Calculated properties

| Compound | Space group | Method | Remark | Result | measured |
|---|---|---|---|---|---|
| Ag$_{2}$CdNiO$_{4}$ | P2/c, no. 13 | r2SCAN+U | - | bulk elastic modulus 131 GPa | - |
| Hf$_{2}$O$_{3}$Se | P2$_{1}$, no. 4 | r2SCAN+rVV10 | - | volume 14.7 Å3/atom | - |
| Hf4GaSnC2 | P-6m2 | PBEsol | - | magnetization M 0.00 μB per atom | - |
| samarium orthoferrite | R3c, no. 161 | r2SCAN+U | without LO-TO splitting | highest-frequency Γ mode without LO–TO splitting 689 cm⁻¹ | SmFeO3 (Pnma): highest zone-centre phonon = 640.5 cm⁻¹ (powder, 80 K, Raman) |